First-principles data

[PBEsol+D3(BJ)] AuAg in P-3m1, (10-11) surface, 9.6 Å film: density of states within about 0.2 eV of the Fermi level = 0.287 states/eV per atom
[HISS] (110) ScInZnSe₃ surface in Cmcm, 11.2 Å thick: ionization energy = 5.84 eV
[PBEsol] (101) Mn₈Co surface in I4/mmm, 9.4 Å thick (remark: doubtful): surface energy = 3.42 J/m2
[PBEsol] MnPd₁₄Ga in P4/mmm, Zn-on-Pd substitution (site 2 of 5), 1 out of 28: density of states within about 0.4 eV of the Fermi level = 1.090 states/eV per atom, spin polarisation near the Fermi level = 0.27 %, largest spin moment on one atom = 3.937 μB
[OFR2] Hf₃Ta₂NbC₆ in P1̄, neutral interstitial C, calculated in a cell of 24 atoms: density of states within about 0.4 eV of the Fermi level = 0.246 states/eV per atom
[PBEsol] AuSbTe in C2/c (remark: doubtful: it relaxed to a cell whose proportions differ from the given one's by over 8%): bulk modulus = 41 GPa
[LDA] Sc3P2Bi in P63/mmc, neutral Sc vacancy (3-fold site), 36-atom cell, from the pure elements (remark: doubtful: it includes the strain energy of another functional's geometry): defect formation energy = 3.88 eV
[HSE06] ZrIrIn₅ in P4/mmm: density of states within about 0.4 eV of the Fermi level = 0.346 states/eV per atom
[HISS] (100) GdCuOSe surface in P4/nmm, 5.8 Å thick: net moment = 1.75 μB/atom
[PBEsol] L10 VIr in P4/mmm, Si-on-Ir substitution, 1 out of 16: density of states within about 0.4 eV of the Fermi level = 0.977 states/eV per atom
[PBEsol] CdZnSSe in Pm: calculated widest gap near the Fermi level = 0.753 eV, calculated gap between filled and empty levels = 0.753 eV; vs experiment: Cd0.5Zn0.5S0.5Se0.5 (wurtzite, P63mc): band gap = 2.45 eV (film, 300 K, optical transmission)
[GFN1-xTB (tight binding)] Ga6AlN7 in R3m: elastic constant C44 = 48.10 GPa, Poisson's ratio (Hill average) = 0.266, Vickers hardness (empirical estimate) = 8.167 GPa
[MACE-MPA-0 (machine-learned potential)] BaLaGe₂ in Cmcm: volume = 30.4 Å³/atom
[r²SCAN] Cu2FeSiS4 in Pmn21, Ge substituting for Si, 1 in 4: net spin moment of the cell = 16 μB, largest spin moment on one atom = 3.320 μB
[WC] Au4In5Sn3 in I-42m, Hg substituting for In (site 3 of 3), 20% Hg: density of states within about 0.4 eV of the Fermi level = 0.332 states/eV per atom
[r²SCAN+SOC] magnesium sesquicarbide in C2/m, Cd-on-Mg substitution, 1 out of 24: calculated widest gap near the Fermi level = 1.923 eV, calculated gap between filled and empty levels = 1.923 eV